InGaMgO4 in R3m by revTPSS => calculated min. direct gap 2.187 eV
ZnGa3AsTe4 in P1, triclinic, at the lattice parameters of ZnIn3AsTe4 by hybrid DFT (HSE06) => calculated min. direct gap 1.195 eV
inverse spinel Mg2TiO4 in Imma, orthorhombic, (001) biaxial strain, ε_∥ = +3%, ε_⊥ = 0 by B3LYP => calculated min. direct gap 4.538 eV
PbZrO3 in Amm2, orthorhombic, +3% [100]/[010] shear strain by mBJ => calculated min. direct gap 3.959 eV
C7H3IN4 in P21, at 3 GPa by HSE06+D3(BJ) => calculated min. direct gap 3.342 eV, hole eff. mass (directional harmonic avg.) 1.312 m0
ZnCl2, two-dimensional crystal, in-plane strain: +1.5%, biaxial by HSEsol => calculated min. direct gap 6.136 eV
MgGeO3 in P2_1/m, monoclinic, at a pressure of 4 GPa by HSE06+D3 => calculated min. direct gap 5.354 eV [measured: MgGeO3 (Pbca) at ambient pressure: optical gap 5.68 eV (polycrystal, 295 K, diffuse reflectance)]
C14H24Ge2 in C2/m, at 2 GPa by r2SCAN+D3(BJ) (remark: doubtful: the cell isn't fully relaxed) => calculated min. direct gap 4.706 eV
orthorhombic ZnGeN2 in Pna21, +1.5% uniaxial strain along [100] by DFT (r2SCAN) => calculated min. direct gap 2.244 eV [measured: unstrained ZnGeN2 (Pna21): band gap 3.3 eV (approximate value)]
Li3SeH in Pm-3m, cubic, (111) plane strained biaxially by -0.5% by DD-RSH-CAM => calculated min. direct gap 5.644 eV
CuGaSiTe4 in I-4, tetragonal, at the lattice parameters of CuInSiTe4 by DFT (r2SCAN) => calculated min. direct gap 1.262 eV
α-BaCu2Se2, (001) plane strained biaxially by -1.2% by evGW0@r2SCAN => calculated min. direct gap 1.223 eV [measured: BaCu2Se2 (Pnma): optical gap 1.8 eV (roughly, at room temperature, by optical transmission and diffuse reflectance, on a polycrystal)]
RuAsSe in P2_1, monoclinic, (001) plane strained biaxially by +3% by hybrid DFT (HSE06) => calculated min. direct gap 1.811 eV, energy difference ΔE with respect to the unstrained lattice 32.62 meV per atom, half-trace of the in-plane stress tensor (compression negative) 9.612 GPa
Zn4SbP3Br4 in Cm by PBEsol0 => calculated min. direct gap 1.771 eV
Ga5P3As2 in C2, +2.25% shear strain between [010] and [001] by hybrid DFT (HSE06) => calculated min. direct gap 2.047 eV, energy difference ΔE with respect to the unstrained lattice 2.260 meV per atom, shear stress σ_s 1.506 GPa [measured: GaP0.6As0.4 (alloy, F-43m): smallest direct gap 2.16 eV (polycrystal, 1e+17 carriers per cm³, 300 K, electroreflectance)]
SiO2 in P6322, -2.4% uniaxial strain along [11-20], other dimensions held by DSH => calculated min. direct gap 10.64 eV, median optical excitation energy 19.24 eV [measured: unstrained SiO2 (P42/mnm): optical gap 8.75 eV (single crystal, 290 K, optical absorption threshold)]
C10H22 in P-1, at 0.5 GPa by CAM-B3LYP => calculated min. direct gap 11.48 eV
RbKZnTe in F-43m, cubic by DD-r2SCANH => calculated min. direct gap 2.717 eV
SrCdYTaO6 in F-43m, cubic by hybrid DFT (HSE06) => calculated min. direct gap 4.005 eV, hole eff. mass (directional harmonic avg.) 0.598 m0
Ne in Fm-3m, cubic, at a pressure of 4.5 GPa by Hartree-Fock => calculated min. direct gap 27.16 eV [measured: Ne (solid, Fm-3m) at ambient pressure: band gap 21.58 eV]
Cd3ZnSTeSe2 in Amm2, orthorhombic by hybrid DFT (HSE06) => calculated min. direct gap 0.909 eV
CdInGaGeN4 in I-4, tetragonal, under uniaxial strain of -1% in the [100] direction by MS0 => calculated min. direct gap 0.780 eV
Lu2Cu2SrPbS6 in Amm2, orthorhombic by DFT (r2SCAN) => calculated min. direct gap 1.902 eV
C4H6Cl10Si4 in P-1, triclinic, at a pressure of 2 GPa by r2SCAN+D3(BJ) => calculated min. direct gap 5.738 eV